Simulation summary

LDA gives Sr3Al (P4/mmm) a bulk modulus of 24 GPa. r2SCAN gives Pb5STe4 (R-3m) (+1.5% biaxial strain in the (11-20) plane) an electron band mass of 0.16 m_e. vdW-DF-cx predicts that K2NaLaF6 (P4/mcc) (remark: doubtful: it includes the strain energy of another functional's geometry) has an E_f of -3.29 eV/atom. PBEsol gives RbLiH2Br2Cl2 (C2) (C2 order with 22% unlike pairs) an energy relative to the C2 ordering with 67% unlike pairs of 4.293 meV per atom. r2SCAN predicts that ReMoPAs3 (Cm) has a ρ_calc of 9.197 g/cm^3, a mean nearest-neighbour distance of 2.463 angstrom, an a-axis lattice constant of 8.847 angstrom, a lattice parameter b of 3.325 angstrom, a lattice parameter c of 7.626 angstrom and a lattice angle β of the conventional cell of 120.0 deg. HSE06 predicts that Mn4Rh4Ir3PtSi4 (P-43m) has a density of states N(E) averaged over approximately EF ± 0.4 eV of 0.220 states/eV per atom, a spin polarization near EF of 60.11 % and a largest atomic spin magnetic moment of 4.090 μB. MACE-MPA-0 (machine-learned potential) predicts that SnGe4Se5 (C2/m) has a volume per atom of 23.6 Å3/atom. PBEsol gives KSiO2H (Cmcm) (on the lattice of KCO2H) a calculated bandgap energy of 1.54 eV. HSEsol predicts that LaAgO2 (P63/mmc) (on the lattice of GdAgO2) has a calculated bandgap energy of 4.11 eV. HSE06 predicts that Cu2PtNiAl4 (Imma) has a calculated bandgap energy of 0.00 eV. r2SCAN predicts that CuGa4MnSe8 (R3m) (+4.5% biaxial strain in the (0001) plane) has a net magnetization of 0.28 μB/atom. PBEsol predicts that Ti3MoC3N (R3m) (-0.75% biaxial strain in the (10-10) plane) has a volume per atom of 9.7 Å3/atom. mBEEF predicts that La2Mn4RhB4 (Fmmm) has a density of states N(E) averaged over approximately EF ± 0.4 eV of 0.482 states/eV per atom, a spin polarization near EF of -49.32 % and a largest atomic spin magnetic moment of 2.321 μB. SevenNet-l3i5 (machine-learned potential) gives Fe6NiPtN2 (P4/mmm) (P4/mmm order with 33% unlike pairs) a ΔE relative to the Fm-3m configuration of -42.33 meV per atom. SevenNet-l3i5 (machine-learned potential) predicts that Li2CdSiSe3Te (Cm) (at 0.5 GPa) has a polycrystalline shear modulus in the Voigt-Reuss-Hill approximation of 11.91 GPa, an aggregate Young's modulus Y (VRH) of 31.93 GPa, a VRH Poisson's ratio of 0.341, a polycrystalline P-wave velocity of 3.436 km/s, a shear sound speed (polycrystalline) of 1.688 km/s and an elastic Debye temperature θD of 191.1 K. HSE06 predicts that SnZr3Se6Te2 (P3m1) (at 4.5 GPa) has a density of states N(E) averaged over approximately EF ± 0.4 eV of 0.149 states/eV per atom. optB86b-vdW gives MgPb3Hg2Te6 (C2) a calculated lowest direct bandgap of 1.043 eV. OFR2 gives A15 Ti3Ir (+1% uniaxial strain along [001]) a density of states N(E) averaged over approximately EF ± 0.2 eV of 1.335 states/eV per atom. HSE06 predicts that Sr2Sc2O5 (C2/m) has a calculated lowest direct bandgap of 5.293 eV. HSE06 gives TaVPt8 (Cmmm) a volume per atom of 15.1 Å3/atom. PBEsol predicts that Sc2Cu9Ga (P4/mmm) has a bulk modulus of 128 GPa. PET-OMat-S (machine-learned potential) predicts that CuPdAu7 (P-31m) has an E_f of -0.04 eV/atom. MACE-MPA-0 (machine-learned potential) predicts that CrRh2Pb (I4/mmm) has a bulk modulus of 144 GPa. HSE06 predicts that Hg2GeTe4 (I-4) (-3% biaxial strain in the (100) plane, other dimensions held) has a calculated bandgap energy of 0.78 eV. Experimentally, unstrained Hg2GeTe4 (I-4) has a band gap of 0.4 eV (polycrystal, Goldsmid-Sharp estimate from the measured Seebeck maximum).